Formula & Space group & System & experiment & Method & Volume [Å³/atom] \\
\hline
SiO2 & Ama2 & under an applied pressure of 16 GPa & SiO2 (P3221) at ambient pressure: volume = 12.58 Å³/atom (298 K, diffraction) & MACE-MPA-0 (machine-learned potential) & 11.4 \\